Simulation summary

Formula & Symmetry & System & lab value & Theory & Remark & Result \\
\hline
CdZn2O3 & Cc & S substituting for O (site 1 of 3), 1 in 18 & - & HSE06 & - & calculated widest DOS gap near the Fermi level EF 1.657 eV; calculated HOMO-LUMO energy gap ΔEHL 1.657 eV \\
K2NaInAs2 & C2/c & substitutional P impurity at the As site, 1 in 8 & - & HSE06 & - & calculated widest DOS gap near the Fermi level EF 1.371 eV; calculated HOMO-LUMO energy gap ΔEHL 1.371 eV \\
KNa2Au3P2 & R-3m & As substituting for P, 1 in 16 & - & HSE06 & - & calculated widest DOS gap near the Fermi level EF 0.968 eV; calculated HOMO-LUMO energy gap ΔEHL 0.968 eV \\
ZrMoSe4 & - & sheet & - & HSE06 & - & calculated widest DOS gap near the Fermi level EF 0.846 eV; calculated HOMO-LUMO energy gap ΔEHL 0.846 eV \\
cubic SnO2 & Pa-3 & substitutional Li impurity at the Sn site, 1 in 16 & SnO2 (P42/mnm): band gap 3.5 eV (n-type electrode) & DD-r2SCANH & - & calculated widest DOS gap near the Fermi level EF 1.270 eV; calculated HOMO-LUMO energy gap ΔEHL 0.991 eV; net spin magnetisation per cell 3 μB; max. atomic spin moment ms 0.446 μB \\
CdIn2GeN4 & I-42m & neutral Ge vacancy, 32-atom cell & - & M11 & - & calculated widest DOS gap near the Fermi level EF 5.981 eV; calculated HOMO-LUMO energy gap ΔEHL 5.981 eV; net spin magnetisation per cell 4 μB; max. atomic spin moment ms 0.598 μB \\
ScTaO4 & P2/m & neutral Ta vacancy, 24-atom cell & - & HSE06+D3(BJ) & doubtful: the cell, or its vacuum, may be too small for this result & calculated widest DOS gap near the Fermi level EF 2.664 eV; calculated HOMO-LUMO energy gap ΔEHL 2.664 eV; net spin magnetisation per cell 3 μB; max. atomic spin moment ms 0.813 μB \\
ScOF & Pnma & substitutional N impurity at the O site, 1 in 16 & - & HSE06 & - & calculated widest DOS gap near the Fermi level EF 3.055 eV; calculated HOMO-LUMO energy gap ΔEHL 2.742 eV; net spin magnetisation per cell 1 μB; max. atomic spin moment ms 0.741 μB \\
MgCd5Se6 & R3 & substitutional Te impurity at the Se site (site 2 of 4), 1 in 12 & - & HSE06 & - & calculated widest DOS gap near the Fermi level EF 1.753 eV; calculated HOMO-LUMO energy gap ΔEHL 1.753 eV \\
scheelite-type BaMoO4 & I41/a & Sr substituting for Ba, 12.5% Sr & undoped BaMoO4 (scheelite, I41/a): optical gap 4.3 eV (powder, solid-state synthesis at 900 C, crystallite size 154 nm, UV-Vis absorption) & DD-RSH-CAM & - & calculated widest DOS gap near the Fermi level EF 7.586 eV; calculated HOMO-LUMO energy gap ΔEHL 7.586 eV \\
La3MnAlS7 & P63 & substitutional Zn impurity at the Mn site, 1 in 4 & - & r2SCAN0 & not the ground state & calculated widest DOS gap near the Fermi level EF 3.922 eV; calculated HOMO-LUMO energy gap ΔEHL 3.922 eV; net spin magnetisation per cell 15 μB; max. atomic spin moment ms 4.557 μB \\
ordered Sn0.125Ge0.125Si0.75 & P3m1 & neutral antisite Ge on the Si sublattice (site 4 of 6), 32-atom cell & - & HSE06 & - & calculated widest DOS gap near the Fermi level EF 0.365 eV; calculated HOMO-LUMO energy gap ΔEHL 0.365 eV \\
FrTl2F7 & Cmmm & neutral F vacancy (5-fold site), 30-atom cell & - & HSE06 & - & calculated widest DOS gap near the Fermi level EF 3.449 eV; calculated HOMO-LUMO energy gap ΔEHL 0.000 eV \\
ordered NaAlS0.5Se1.5 & C2 & neutral Se vacancy (site 2 of 2), 48-atom cell & - & vdW-DF-cx & - & calculated widest DOS gap near the Fermi level EF 2.511 eV; calculated HOMO-LUMO energy gap ΔEHL 2.511 eV \\
GaTaO4 & Cmmm & substitutional F impurity at the O site (next to 1 Ga and 2 Ta), 1 in 16 & undoped GaTaO4 (P2/c): band gap 4.61 eV (powder, diffuse reflectance) & r2SCAN+D3(BJ)-ATM & - & calculated widest DOS gap near the Fermi level EF 2.143 eV; calculated HOMO-LUMO energy gap ΔEHL 0.270 eV \\
LiRhSe2 & P-3m1 & - & - & HSE06 & - & calculated widest DOS gap near the Fermi level EF 1.393 eV; calculated HOMO-LUMO energy gap ΔEHL 1.393 eV \\